titanium diselenide in Pbcn, -0.8% equibiaxial strain in (001) by PET-OMAD-S (machine-learned potential) => volume 20.6 Å³/atom; vs experiment: unstrained TiSe2 (P-3m1): volume = 21.80 Å³/atom (diffraction)
CdAl2Te4 in P-42m by GW (G₀W₀@HSE06) => calculated smallest direct gap 2.677 eV